Computed values

* gamma-MoC, (0001) plane strained biaxially by -2%: PBEsol (remark: without LO-TO splitting) highest zone-center phonon 637 cm⁻¹
* PbSbO2Br (space group Cmcm, orthorhombic): r²SCAN calculated band gap 2.4 eV; vs measured: PbSbO2Br (alloy, I4/mmm): band gap 2.67 eV (UV/Vis diffuse reflectance)
* BaCaPbBi (space group Pmmm, orthorhombic): rev-vdW-DF2 (remark: without LO-TO splitting) highest zone-center phonon 132 cm⁻¹
* Cd4SSeTe2 (space group R3m, rhombohedral), under 3 GPa: r²SCAN (remark: without LO-TO splitting) highest zone-center phonon 224 cm⁻¹
* RuPdP (space group F-43m): PBEsol volume 14 Å³ per atom
* CaSn2Sb (space group P4/mmm, tetragonal), (001)-plane biaxial strain: -4.5%, cell clamped out of plane: r²SCAN (remark: doubtful) mean Fermi velocity 8.300 10⁵ m/s, energy relative to the unstrained cell 47.93 meV/atom
* Sc2SiGe (space group Amm2, orthorhombic): HSE06 density of states within about 0.2 eV of the Fermi level 0.389 states/eV per atom, mean Fermi velocity 5.755 10⁵ m/s, shear modulus (Hill average) 72.29 GPa, Young's modulus (Hill average) 176.1 GPa, Poisson's ratio (Hill average) 0.218, longitudinal speed of sound in a polycrystal 6.838 km/s
* MnGa4 (space group Im-3m, cubic): PBEsol+DMFT largest lasting moment of a d shell in the paramagnet 0.678 μB, largest instantaneous moment of a d shell 2.011 μB, mass enhancement of the quasiparticles 1.715
* K2Ba2BiSb (space group P-4m2, tetragonal), m/n superlattice, m = 1, n = 1: r²SCAN formation energy -0.9 eV per atom
* CsBiO2 (space group C2/c, monoclinic): PBEsol formation energy -1.4 eV per atom
* AlBAsSb (space group Pmm2, orthorhombic), +4.5% uniaxial strain parallel to [001]: LDA density of states within about 0.2 eV of the Fermi level 0.100 states/eV per atom
* Ti3AlN4 (space group Pm-3m, cubic): r²SCAN bulk modulus 286 GPa
* Ca2PN3 (space group Cmc2_1, orthorhombic): PBEsol bulk modulus 125 GPa
* SrCaO4 (space group P2/c): PBEsol formation energy -2.0 eV per atom
* HfZrMoCu (space group P4mm, tetragonal): HSE06 lowest optical phonon at the zone centre (negative if imaginary) 72.33 cm⁻¹
* BaPt (space group P63/mmc): HSE06 volume 31 Å³ per atom; vs measured: volume 30.01 Å³/atom (293 K, diffraction)
* Ni3Sn (space group I4/mmm, tetragonal): HISS calculated band gap 0.0 eV; vs measured: Ni3Sn (P63/mmc): band gap 0 eV (metallic, no gap)
* Rb2NaCaF6 (space group Fm-3m, cubic): PBEsol formation energy -2.8 eV per atom
* ZrRhAu2 (space group P4/mmm): SCAN calculated band gap 0.0 eV
* Al3P2As (space group I-4m2, tetragonal): r²SCAN volume 21 Å³ per atom
* AgGaSe2 (space group P-4m2, tetragonal), +2.4% uniaxial deformation along [110], cell otherwise fixed: LDA calculated band gap 0.0 eV; vs measured: unstrained AgGaSe2 (I-42d): band gap 1.8 eV
* LiAgSr2As2 (space group P-4m2, tetragonal): LDA volume 22 Å³ per atom
* Ta2Ga (space group P6_3/mmc, hexagonal): LDA density of states within about 0.2 eV of the Fermi level 0.720 states/eV per atom
* MoN (space group P6_3/mmc, hexagonal): PET-OMAD-S (machine-learned potential) lowest optical phonon at the zone centre (negative if imaginary) 116.8 cm⁻¹